Calculated properties

crystal & symmetry & case & functional & mean atomic volume [Å³ per atom] & measured \\
\hline
Na2ZnO2 & Ibam & - & LDA & 12.6 & - \\
CaH2GeO4 & I-42d, no. 122 & P = 6 GPa & PET-OMAD-S (machine-learned potential) & 9.6 & - \\
chalcopyrite zinc germanium diarsenide & I-42d, no. 122 & - & PET-OMat-S (machine-learned potential) & 23.6 & volume 22.40 Å³/atom (diffraction) \\
A15 Zr3Au & Pm-3n & -2% biaxial strain in the (110) plane & PBE & 20.6 & unstrained Zr3Au (Pm-3n): volume 20.64 Å³/atom (diffraction) \\
Ru2TiWO8 & P2/m, no. 10 & uniaxially strained by +1.5% along [001] & r2SCAN & 10.8 & - \\
NbNa3O8 & I-42m, no. 121 & - & PBEsol & 12.2 & - \\
cubic strontium titanium oxide & - & - & PET-OMat-S (machine-learned potential) & 12.3 & volume 11.85 Å³/atom (diffraction) \\
cubic lanthanum aluminum oxide & Pm-3m, no. 221 & +1.5% isotropic strain within the (001) plane & PBEsol & 11.0 & unstrained LaAlO3 (Pm-3m): volume 11.08 Å³/atom (diffraction) \\
NiRuSi4 & P4/mmm, no. 123 & +3% isotropic strain within the (110) plane & PBE & 14.6 & - \\
ordered PbS0.25Se0.25Te0.5 & C2/m, no. 12 & - & LDA & 29.0 & - \\
HfSn3O8 & P2, no. 3 & - & PBE & 12.5 & - \\
rutile titania & - & uniaxially strained by -1.6% along [001] & PBE+U & 10.9 & unstrained TiO2 (P42/mnm): volume 10.41 Å³/atom (diffraction) \\
Sc2YLaO6 & P3m1, no. 156 & - & LAK & 13.4 & - \\
In2CdSe2Te2 & C2, no. 5 & uniaxially strained by +3% along [100] & LDA & 30.7 & - \\
cubic caesium antimonide & - & - & PET-OMat-S (machine-learned potential) & 51.0 & - \\
Zn4CdSnO6 & Cm, no. 8 & - & PBE & 13.9 & - \\